DFT results

B2 ScRu, +3% isotropic strain within the (111) plane / DFT-PBEsol / lattice constant a 3.202 Å / ρ 7.400 g/cm3 / average nearest-neighbor distance ⟨d<sub>NN</sub>⟩ 2.663 Å / shortest bond length from Sc to its first coordination sphere 2.663 Å / largest Sc–ligand distance in the first coordination shell 2.809 Å / strain component in the direction normal to (111) -2.950 % [observed: unstrained ScRu (B2, Pm-3m): density 7.4 g/cm³; unstrained ScRu (Pm-3m): a = 3.203 Å (diffraction)]